PET-MAD-S 1.6 (machine-learned potential) predicts that Pb3SnCs4Sb4 (P3m1, no. 156) has a stiffness matrix element C44 of 14.47 GPa, a frequency of the highest optical mode at Γ in the computed cell of 145.2 cm⁻¹, an excess enthalpy over a mechanical mixture of P3m1 CsSnSb and P3m1 CsPbSb of 0.807 meV per atom, a Poisson's ratio (Voigt–Reuss–Hill average) of 0.268, a polycrystalline P-wave velocity of 2.476 km s⁻¹ and a speed of sound (shear waves, polycrystal) of 1.394 km s⁻¹.
Experimentally, unstrained OsO2 (P42/mnm) has a resistivity of 15 μΩ cm (295 K). GGA-PBEsol gives rutile OsO2 ([110], [001] shear strain component = +5.4%) a ρ(300 K) of 35.0 μΩ·cm.
LDA predicts that NaBrF2 (P63/mmc, no. 194) (remark: doubtful: the cell is unstable against strain in DFT) has a stiffness matrix element C11 of 50.22 GPa, a stiffness matrix element C12 of 19.67 GPa, a stiffness matrix element C13 of 29.21 GPa, a stiffness matrix element C33 of 87.59 GPa and a stiffness matrix element C44 of -12.43 GPa.
r2SCAN+rVV10 gives AlS (R-3m, no. 166) (remark: without LO-TO splitting) a highest Γ-point phonon frequency of 502 cm⁻¹.
r²SCAN gives FeMgO4 (Pnc2, no. 30) a softest optical mode frequency at q = 0 (negative if unstable) of 83.36 cm⁻¹.
r2SCAN+rVV10 predicts that GaGeTe (C2/m, no. 12) (+0.75% [100] uniaxial strain) has an average volume per atom of 27.8 Å³/atom.
r2SCAN+rVV10 gives ZrTiS4 (P2/m) an average volume per atom of 21.1 Å³/atom.
GGA-PBEsol gives CdO (Fm-3m) (-1.6% biaxial strain in the (001) plane) a softest optical mode frequency at q = 0 (negative if unstable) of 206.5 cm⁻¹.
HISS predicts that Zn4YCa (Immm, no. 71) (remark: without LO-TO splitting) has a highest Γ-point phonon frequency of 209 cm⁻¹.
N12 predicts that In2Ir (Fm-3m, no. 225) has a near-Fermi-level density of states (DOS, window half-width ≈ 0.2 eV) of 0.493 states/eV per atom, an average band velocity magnitude at EF of 8.252 10⁵ m/s, a Voigt–Reuss–Hill shear modulus of 37.18 GPa, a Young's modulus (Voigt–Reuss–Hill average) of 100.7 GPa, a stiffness matrix element C11 of 160.9 GPa and a stiffness matrix element C12 of 92.49 GPa.
HSE predicts that Ti3Ni (Pm-3n) has a formation energy per atom of -0.12 eV/atom.
mBEEF predicts that TiGeO4 (I-4m2) has a formation energy per atom of -2.56 eV/atom.
HSE06+D3 predicts that CO2 (Pnma) (at 2 GPa) has a theoretical lowest direct bandgap of 8.624 eV.
PET-OMat-S (machine-learned potential) predicts that Ga2NaLiS4 (I-4, no. 82) has an average volume per atom of 22.3 Å³/atom.
r²SCAN predicts that Cd2SeTe (P3m1, no. 156) has a lattice parameter along the a axis of 4.490 Å, a c of 14.66 Å, a ρ of 5.600 g/cm^3 and a ⟨dNN⟩ of 2.718 Å.
r2SCAN+SOC gives Al2TlIn2Sb5 (Imm2, no. 44) (remark: doubtful: the gap is so narrow that the bands may be crossed or inverted) a theoretical lowest direct bandgap of 0.098 eV.